V$_{2}$TiMn$_{2}$O$_{8}$ (P2$_{1}$/c) by PBE+U => magnetic moment 0.00 μB per atom
AlMoN2 (P-3m1) by SCAN => density of states within about 0.2 eV of the Fermi level 0.271 states/eV per atom, mean Fermi velocity 6.745 10⁵ m/s
ScLiO$_{2}$ (P6$_{3}$/mmc) by PBE => lowest optical phonon at the zone centre (negative if imaginary) -108.8 cm⁻¹
CoNiF$_{2}$Cl$_{2}$ (Cmmm) by PBEsol => largest spin moment on one atom 2.405 μB
2H-SnS2 (P-3m1), +1.5% shear strain between [11-20] and [0001] by PBE+D3(BJ) (remark: without LO-TO splitting) => highest zone-center phonon 333 cm⁻¹; vs experiment: unstrained SnS2 (P-3m1): highest zone-centre phonon = 339 cm⁻¹ (single crystal, room-temperature far-infrared reflectivity)
4H-SiC (P63mc), started as P63mc (form 1) by LDA => energy relative to the R3m structure -0.94 meV/atom
HfS$_{2}$, 2D form by PBEsol => mean distance to the nearest neighbour 2.527 Å, height between the outermost atoms 2.890 Å, lattice constant a 3.590 Å, mean distance from the Hf site to its 6 nearest neighbours 2.527 Å
Al$_{2}$LuYO$_{6}$ (P$\bar{3}$m1) by LDA (remark: doubtful: it includes the strain energy of another functional's geometry) => formation energy -3.59 eV per atom